First-principles data

Formula & Symmetry & System & Functional & Remark & Result & lab value \\
\hline
rhombohedral thallium indium sulfide & R$\bar{3}$m, no. 166 & - & RPBE & - & volume 25.9 Å³/atom & volume = 23.39 Å³/atom (diffraction) \\
L10 NiCu & P4/mmm & +0.5% uniaxial strain along [110] & optB88-vdW & doubtful & density of states within about 0.2 eV of the Fermi level 1.187 states/eV per atom & - \\
Nb3MoS8 & Pmm2 & - & r2SCAN+rVV10 & - & calculated band gap 0.00 eV & - \\
tetragonal Pb$_{2}$ZrSnO$_{6}$ & P4mm, no. 99 & - & vdW-DF-C09 & without LO-TO splitting & highest zone-center phonon frequency 773 cm-1 & - \\
BiSbTe3 & - & sheet, +0.75% biaxial strain in its plane & DFT-PBEsol & - & electron affinity 4.51 eV & - \\
CoNi3Si8 & Imma & - & DFT (r2SCAN) & - & volume 12.8 Å³/atom & - \\
Y2GeMoS8 & I-4m2 & -1% biaxial strain in the (001) plane & DFT-PBEsol & - & lattice constant a 8.814 Å; lattice constant c 7.382 Å; density 3.491 g/cm³; mean distance to the nearest neighbour 2.290 Å; shortest distance from Mo to its first shell of neighbours 2.169 Å; longest distance from Mo to its first shell of neighbours 2.169 Å & - \\
cubic Ti$_{4}$PdPt$_{3}$Ge$_{4}$ & P$\bar{4}$3m, no. 215 & - & PET-MAD-S 1.6 (machine-learned potential) & - & volume 17.5 Å³/atom & - \\
rhombohedral MgNi$_{3}$O$_{4}$ & R$\bar{3}$m, no. 166 & under 1.5 GPa & DFT-PBE & - & net magnetic moment 0.00 μB/atom & - \\
W2O3Se3 & Cmm2 & at 4 GPa & PET-OMAD-S (machine-learned potential) & - & volume 20.7 Å³/atom & - \\
tetragonal SnSiTe & P4/nmm, no. 129 & (001) in-plane biaxial strain of +0.8% & rVV10 & doubtful & energy relative to the unstrained cell 0.830 meV/atom & - \\
hexagonal BaVSe$_{3}$ & - & (0001) in-plane biaxial strain of -3% & DFT-PBE & - & volume 24.6 Å³/atom & unstrained BaVSe3 (P63/mmc): volume = 24.87 Å³/atom (diffraction) \\